Calculated properties

r2SCAN run on Y5Si2 (space group Pnma) finished: calculated bandgap = 0.00 eV
r2SCAN run on Cu2RuO6 (space group P63/mcm, no. 193) finished: maximum local magnetic moment = 0.62 μ_B, volume magnetization μ0M = 0.26 T, spin polarization ratio at the Fermi energy (absolute value) = 97 %
PBEsol run on ZrTiMn4 (space group F-43m, no. 216) finished: shear modulus G = 55 GPa, tensile modulus = 152 GPa
r²SCAN+rVV10 run on 1T-PtSe2 finished: volume = 21.2 Å^3/atom; vs measured: volume = 20.18 Å³/atom (diffraction)